At the DFT-PBE level, beta-cobalt (spins ferromagnetic) shows a density of states within about 0.4 eV of the Fermi level of 1.124 states/eV per atom, a spin polarisation near the Fermi level of -62.49 % and a largest spin moment on one atom of 1.680 μB. When Co (cubic close-packed (fcc), nanocrystalline, Fm-3m) is measured, the ordered moment is 1.8 μB (film, 21.6 nm, for Co, 300 K, SQUID magnetometry).
At the DFT-PBE level, AgAu7 in #225 shows a formation energy of -0.02 eV per atom.